Computed values

crystal & space group & measured & functional & remark & E_form [eV/atom] \\
\hline
Al3B5N8 & P3m1 & - & LDA & doubtful: it includes the strain energy of another functional's geometry & -0.84 \\
cobalt nickel silicide CoNi3Si8 & Imma & - & LDA & - & -0.54 \\
Ti4Pt3NiSi8 & Pm & - & PET-OMat-S (machine-learned potential) & - & -0.50 \\
Cd2AsI & P3m1 & - & PET-OMAD-S+D3(BJ) (machine-learned potential) & - & -0.22 \\
Ni-Zn-Sn compound NiZnSn2 & P-3m1 & - & PBEsol & - & -0.19 \\
Ir-Cu-Al compound IrCuAl & F-43m & - & r²SCAN & - & -0.01 \\
CsCl-type RuTi & - & formation enthalpy -154 kJ/mol, or -0.7981 eV/atom (calorimetry) & LDA & - & -0.76 \\
barium titanium vanadium oxide Ba2TiVO6 & P4/mmm & - & SCAN & doubtful: it includes the strain energy of another functional's geometry & -3.25 \\
rubidium vanadium oxide Rb2V3O8 & P4bm & - & PBE+U & - & -2.46 \\
Ga8As5Sb3 & Cm & - & PBE+SOC & doubtful: it includes the strain energy of another functional's geometry & -0.25 \\
cadmium lead copper oxide CdPb3Cu2O6 & P4mm & - & LDA & doubtful: it includes the strain energy of another functional's geometry & -1.00 \\
TaWS3Te & P3m1 & - & PBE+D3(BJ) & - & -0.82 \\
Ca2CuFeO4 & P4/mmm & - & r²SCAN & doubtful: it includes the strain energy of another functional's geometry & -2.16 \\
Mo3P & I-42m & - & PBE & doubtful: it includes the strain energy of another functional's geometry & -0.36 \\
Co3Pt2 & C2/m & - & PBEsol & - & -0.05 \\
yttrium gallium aluminum nitride YGa2Al3N6 & Cm & - & r²SCAN & - & -1.19 \\
titanium iridium cobalt silicide TiIrCo2Si4 & Pm & - & LDA & doubtful: it includes the strain energy of another functional's geometry & -0.50 \\
platinum palladium silicide Pt3PdSi4 & Pm & - & PBE & doubtful: it includes the strain energy of another functional's geometry & -0.60 \\
ordered Mo0.5W0.5S2 & Cm & - & optB88-vdW & - & -1.10 \\
lithium manganese chloride Li2MnCl4 & Cmmm & - & PBEsol & - & -1.53 \\
molybdenum zirconium nitride Mo3Zr2N5 & R-3m & - & PBE & doubtful: it includes the strain energy of another functional's geometry & -0.74 \\
barium aluminum zirconium oxide BaAl2ZrO6 & I-42m & - & MACE-MPA-0+D3(BJ) (machine-learned potential) & - & -3.11 \\
lead gallium tin hydride PbGaSnH & P3m1 & - & PBE & - & 0.18 \\
KLaSn2O6 & P4/mmm & - & revTPSS & doubtful: it includes the strain energy of another functional's geometry & -2.25 \\